First-principles data

BEEF-vdW gives TaOsRh2 in P4/mmm a theoretical band gap of 0.0 eV.
DFT-PBEsol gives tetragonal FeMn2Zn in P4/mmm, #123 a theoretical band gap of 0.0 eV.
hybrid DFT (HSE06) predicts that ReAlSn in I4mm has a theoretical band gap of 0.9 eV.
HSE12s predicts that tetragonal CaCu5Si in P4/mmm, #123 has a theoretical band gap of 0.0 eV.
DD-RSH-CAM predicts that hexagonal BaCdOPo in P63mc, #186 (remark: doubtful: the k-mesh, or the interpolation on it, may be too coarse) has a theoretical band gap of 1.6 eV.
DFT-PBEsol gives monoclinic Li2S3ScSeY in Pm, #6 a theoretical band gap of 1.4 eV.
r2SCAN50 gives brannerite-type MnV2O6 in C2/m a theoretical band gap of 5.5 eV. In the lab, it shows a band gap of 1.31 eV (powder, diffuse reflectance).
DD-r2SCANH gives trigonal K3LuO8Ta2 in P-3m1, #164 a theoretical band gap of 7.7 eV.
DFT (LDA) gives tetragonal AgZnZr4 in P4/mmm, #123 (in the Ti4AgZn lattice) a theoretical band gap of 0.0 eV.
hybrid DFT (HSE06) predicts that tetragonal AsCuLi2S4 in I-42m, #121 has a theoretical band gap of 2.2 eV.
HISS predicts that Sc3ZnC in P63/m (on the lattice of Sc3ZnO) has a theoretical band gap of 0.0 eV.
optB86b-vdW predicts that rhombohedral Al7As2Sb5 in R3m, #160 has a theoretical band gap of 0.4 eV.